First-principles data

* CaMg2Bi2 (P-3m1, No. 164), +1.5% [0001] uniaxial strain: r²SCAN average volume per atom 30.4 Å3/atom; vs lab value: unstrained CaMg2Bi2 (P-3m1): volume = 29.57 Å³/atom (173 K, diffraction)
* Ba3ZrTiSnO9 (Amm2, No. 38): GGA-PBE (remark: doubtful) conduction-band effective mass 1.89 m_e
* ordered SrZr0.5Ti0.5O3 (P4/mmm, No. 123), 6 GPa: GGA-PBE average volume per atom 12.9 Å3/atom
* GeSi7 (Pm), +4.5% shear strain between [010] and [100]: GFN1-xTB (tight binding) (remark: without LO-TO splitting) highest phonon wavenumber at q = 0 (without LO–TO splitting) 447 1/cm
* ordered Ga0.8Al0.2As0.2P0.2Sb0.6 (P1, No. 1), P1 atomic arrangement with 80% mixed pairs: HSE calculated energy band gap 0.98 eV
* GaAl2B2N5 (Cm, No. 8): LDA conduction-band effective mass 0.41 m_e
* MgZn2S2Se (P3m1, No. 156): GGA-PBEsol static dielectric constant 8.6
* Y2SiWO8 (I-4, No. 82), +1.5% [001] uniaxial strain: HSE06@PBE calculated Eg^dir 4.865 eV
* PbZnSe2 (P-6m2, No. 187): r2SCAN+rVV10 (remark: doubtful) conduction-band effective mass 0.17 m_e
* B1 LiBr: GW (G0W0 from PBE) calculated Eg^dir 7.373 eV; vs lab value: band gap = 7.6 eV
* Cd3SeTe2 (Imm2, No. 44), +1.5% biaxial strain parallel to (001): GGA-PBE average volume per atom 34.5 Å3/atom
* BiCl3, sheet, strained +1.2% along both in-plane axes: GGA-PBEsol IP 7.70 eV